## CuGa3O5 (P-6m2)
r2SCAN+U+rVV10 results
atomic volume: 10.6 Å3/atom

## OsTeS (P213, #198)
r2SCAN+rVV10 results
atomic volume: 18.4 Å3/atom

## Sc4Hf3S12 (C2/m, #12)
r2SCAN+rVV10 results
atomic volume: 21.8 Å3/atom

## ordered Ge0.5Si1.5WO7 (P2, #3)
r2SCAN meta-GGA results
atomic volume: 15.4 Å3/atom

## chalcopyrite CuAlS2 (I-42d)
r2SCAN meta-GGA results
atomic volume: 18.3 Å3/atom
experimental value: volume 18.57 Å³/atom (diffraction)

## RbSn30MoSe32 (P1, #1)
r2SCAN+rVV10 results
atomic volume: 27.3 Å3/atom

## WMo2 (I4/mmm)
DFT (PBEsol) results
atomic volume: 15.4 Å3/atom

## SrTa2O6 (I4/mmm, #139)
r2SCAN meta-GGA results
atomic volume: 13.7 Å3/atom
experimental value: SrTa2O6 (Pnma): volume 13.12 Å³/atom (diffraction)